| compound | space group | case | method | remark | result | experiment |
|---|---|---|---|---|---|---|
| Ta3NbIr8 | P3m1, no. 156 | using the Ta3NbCo8 cell parameters | DFT (LDA) | - | mean density of states in a window of roughly ±0.4 eV centred on EF 0.744 states/eV per atom | - |
| Al6P5As | R3 | - | SevenNet-0 (machine-learned potential) | - | mean atomic volume 21 A^3/atom | - |
| elpasolite Cs2AgSbCl6 | - | (001) in-plane biaxial strain of -1.5% | PET-OMat-S (machine-learned potential) | - | mean atomic volume 32 A^3/atom | unstrained Cs2AgSbCl6 (Fm-3m): volume 30.32 Å³/atom (213 K, diffraction) |
| Ni | - | - | WC | - | mean atomic volume 10 A^3/atom | volume 10.94 Å³/atom (293 K, diffraction) |
| B2NP | P-6m2 | - | MACE-MPA-0+D3(BJ) (machine-learned potential) | without LO-TO splitting | top zone-centre optical mode 1306 cm-1 | - |
| Ta3NbC4 | Cmmm, no. 65 | under uniaxial strain of +3% in the [001] direction, other dimensions fixed | DFT-PBE | - | mean density of states in a window of roughly ±0.2 eV centred on EF 0.338 states/eV per atom; uniaxial stress (tension positive) 16.07 GPa | - |
| Fe3Ni4Pt | I4/mmm, no. 139 | - | DFT-r2SCAN | - | mean density of states in a window of roughly ±0.2 eV centred on EF 0.559 states/eV per atom; electron spin polarization in an energy window around EF -47.70 %; largest atomic spin magnetic moment 3.177 μ_B | - |
| In2SeS | Amm2, no. 38 | - | DFT-HSE06 | - | calculated bandgap energy 1.4 eV | - |
| MgZnSe2 | P3m1, no. 156 | under uniaxial strain of +2.25% in the [11-20] direction | DFT-PBE | - | a-axis lattice constant 4.141 Å; length of lattice vector c 6.754 Å; mass per unit volume 4.037 g/cm³; average nearest-neighbor distance 2.513 Å; min. Zn–1NN distance 2.487 Å; longest center-to-vertex distance in the Zn coordination polyhedron 2.543 Å | - |
| MgZn5Sb4 | P-42m | at 4.5 GPa | DFT-PBE | - | a-axis lattice constant 6.166 Å; length of lattice vector c 6.384 Å; mass per unit volume 5.735 g/cm³; average nearest-neighbor distance 2.681 Å; min. Zn–1NN distance 2.649 Å; longest center-to-vertex distance in the Zn coordination polyhedron 2.713 Å | - |
| MoCo3Si8 | Cmmm, no. 65 | - | DFT-PBE | - | mean density of states in a window of roughly ±0.4 eV centred on EF 0.452 states/eV per atom | - |
| InF3 | Pm-3m, no. 221 | (001) biaxial strain, ε∥ = -3.6%, ε⊥ = 0 | GW (G0W0 from PBE) | - | calculated bandgap energy 8.1 eV | unstrained InF3 (R-3c): band gap 8.2 eV |
| CdNi2Zn7O10 | P3m1, no. 156 | - | PBE+U | - | a-axis lattice constant 3.306 Å; length of lattice vector c 26.73 Å | - |
| FeZnO2 | P-6m2 | - | DFT-PBEsol | not the ground state | mass per unit volume 5.583 g/cm³; average nearest-neighbor distance 1.981 Å; a-axis lattice constant 3.430 Å; length of lattice vector c 4.472 Å; mean bond length between the Fe site and its 5 nearest neighbours 2.083 Å | - |
| Zn3STe2 | Cm, no. 8 | (010) in-plane biaxial strain of -1.5% | DFT-PBE | - | E(ε) − E(0) 4.172 meV per atom; avg. in-plane stress (+ = tension) -1.536 GPa | - |
| Ta5B6 | Cmmm, no. 65 | - | DFT-PBEsol | - | mean atomic volume 11 A^3/atom | volume 10.61 Å³/atom (diffraction) |